Computed values

HISS predicts that Ca3InNSb2 (Immm) has a density of states within about 0.4 eV of the Fermi level of 0.054 states/eV per atom.
HSE gives Cl replacing Te (Cl$_\text{Te}$) (site 1 of 6) in TiMo$_{3}$Se$_{2}$Te$_{6}$ (P3m1) (1-in-18 replacement) (remark: doubtful: a missing or small moment may come from starting with too little spin, or none) a density of states within about 0.4 eV of the Fermi level of 0.303 states/eV per atom.
HSE gives a neutral Nb-on-Hf antisite (Nb$_\text{Hf}$) in HfNbN$_{2}$ (Pbcm) (supercell size: 32 atoms) a density of states within about 0.4 eV of the Fermi level of 0.241 states/eV per atom.
LDA gives a (10$\bar{1}$1)-oriented surface of NbAu$_{4}$ (R$\bar{3}$m) (slab thickness = 10.0 Å) a work function of 4.90 eV.
MACE-MPA-0 (machine-learned potential) predicts that Zr replacing Ga (Zr$_\text{Ga}$) in β-CoGa (1-in-16 replacement) has a substitution energy of -0.11 eV.
r²SCAN predicts that Si replacing Ga (Si$_\text{Ga}$) in MgLaPd$_{2}$Ga (I$\bar{4}$m2) (1-in-5 replacement) has a lattice constant a of 4.174 Å, a lattice constant c of 11.67 Å, a mean distance from the doped site to its 8 nearest neighbours of 2.727 Å and a change in volume per atom of -0.521 %.
PBE0 predicts that Ca$_{5}$MgTe$_{6}$ (C2/m) has a theoretical band gap of 3.06 eV.
HISS gives a (11$\bar{2}$0)-oriented surface of BeZn$_{2}$SeTe$_{2}$ (P3m1) (slab thickness = 6.1 Å) a theoretical smallest direct gap of 3.003 eV.
HSE predicts that Fe substituting for Co in CoPt3 (Pm-3m) (1 in 8) (remark: doubtful: the cells may be in different spin or electronic states, so their differences needn't come from the stated change) has a net spin moment of the cell of 26.53 μB.
GGA-PBEsol gives a (11$\bar{2}$0)-oriented surface of SrCa$_{2}$Zn$_{2}$Si$_{2}$ (R$\bar{3}$m) (slab thickness = 10.4 Å) a work function of 3.39 eV.
r2SCAN+D3(BJ)-ATM predicts that TiMoSe4 (Cm) has a formation energy of -0.89 eV/atom.
GGA-PBEsol gives Co2NiAl3 (P3m1) a volume of 12.4 Å³/atom.
GGA-PBEsol predicts that neutral B in an interstitial position (B$_\text{i}$) in CaMn$_{2}$NAs (Cmcm) (supercell size: 30 atoms) (remark: doubtful: the moment doesn't fit the electron count, so bands are partly filled on this k-mesh) has a theoretical gap between filled and empty levels of 0.000 eV.
GGA-PBEsol gives a thin film exposing the (100) face of LaPtAuSi$_{2}$ (thickness: approx. 11 Å, indexing: ordered cell) a lattice constant a of 4.312 Å, a lattice constant b of 9.936 Å, a mean distance to the nearest neighbour of 2.594 Å and a height between the outermost atoms of 8.787 Å.
OFR2 predicts that LaMn$_{7}$O$_{12}$ (Im$\bar{3}$) has a density of states within about 0.4 eV of the Fermi level of 0.221 states/eV per atom, a spin polarisation near the Fermi level of 50.53 % and a largest spin moment on one atom of 3.818 μB. In experiments on LaMn7O12 (monoclinic quadruple perovskite I2/m, C2/m), the ordered moment is 3.86 μB (for Mn, 1.5 K, neutron powder diffraction).
GGA-PBEsol gives Zn$_{3}$GaAlN$_{4}$ (Cc) a formation energy of -0.34 eV/atom.
GGA-PBEsol gives O replacing S (O$_\text{S}$) (site 3 of 3) in wurtzite-stannite Cu$_{2}$ZnSnS$_{4}$ (1-in-16 replacement) (remark: doubtful: this method may have relaxed the cell to another structure than the given one) a substitution energy of -0.50 eV.
HSE predicts that a (101)-oriented surface of TaRu$_{5}$Si$_{4}$ (P4/mmm) (slab thickness = 8.6 Å) (remark: doubtful: it includes the strain energy of another functional's geometry) has a surface energy of 2.81 J/m2.
r²SCAN gives a neutral vacant Hf site (Va$_\text{Hf}$) in Sc$_{4}$HfN$_{4}$ (R$\bar{3}$m) (supercell size: 36 atoms) a density of states within about 0.4 eV of the Fermi level of 0.297 states/eV per atom.
HSE predicts that Bi substituting for Te (site 1 of 2) in Cd6SSe3Te2 (Pm) (1 in 8) has a substitution energy of 2.23 eV.
HSE12s predicts that a neutral In-on-Ir antisite (In$_\text{Ir}$) (4-fold site) in SrIr$_{2}$In$_{2}$ (P4/nmm) (supercell size: 30 atoms) has a density of states within about 0.4 eV of the Fermi level of 0.373 states/eV per atom.
SevenNet-l3i5+D3(BJ) (machine-learned potential) predicts that LuScO$_{3}$ (P6$_{3}$/mmc) (remark: without LO-TO splitting) has a highest zone-center phonon of 634 cm-1.
GGA-PBEsol gives InAl5As4Sb2 (P3m1) a theoretical gap between filled and empty levels of 0.000 eV.
HSE gives the (11-20) surface of PbSnPo2 (R-3m) (9.2 Å film) an electron affinity of 3.88 eV.
GGA-PBEsol predicts that Be substituting for B (5-fold site) in MgB4 (Pnma) (1 in 32) has a lattice constant a of 5.472 Å, a lattice constant b of 4.419 Å, a lattice constant c of 7.399 Å, a mean distance from the doped site to its 5 nearest neighbours of 1.840 Å and a change in volume per atom of 1.279 %.
MS-B86bl predicts that a (100)-oriented surface of SrS$_{3}$ (Aea2) (slab thickness = 13.5 Å) (remark: doubtful: this method may have relaxed the cell to another structure than the given one) has an ionization potential of 4.79 eV.
r²SCAN predicts that a (11$\bar{2}$0)-oriented surface of Nb$_{2}$CSb (R$\bar{3}$m) (slab thickness = 11.4 Å) has a surface energy of 1.92 J/m2.
SevenNet-l3i5 (machine-learned potential) predicts that a neutral La-on-Rh antisite (La$_\text{Rh}$) in LaRh$_{2}$Cu$_{4}$ (I4/mmm) (vs. pure elements, 28 atoms/cell) has a formation energy of 1.06 eV.
HSE gives a neutral vacant Sr site (Va$_\text{Sr}$) (next to 6 Au and 6 Ga) in Sr$_{3}$Mg$_{2}$Au$_{4}$Ga$_{2}$ (P$\bar{3}$m1) (vs. pure elements, 44 atoms/cell) (remark: doubtful: it includes the strain energy of another functional's geometry) a formation energy of 2.99 eV.
HSE predicts that NbNiSi (Pnma) has a theoretical band gap of 0.00 eV.
BEEF-vdW predicts that the (100) surface of Cu8In (I4/mmm) (3.9 Å film) has a theoretical band gap of 0.00 eV.
PBEsol+DMFT predicts that MoTlOI$_{4}$ (P1) (remark: not the ground state) has a largest lasting moment of a d shell in the paramagnet of 0.916 μB and a largest instantaneous moment of a d shell of 1.794 μB.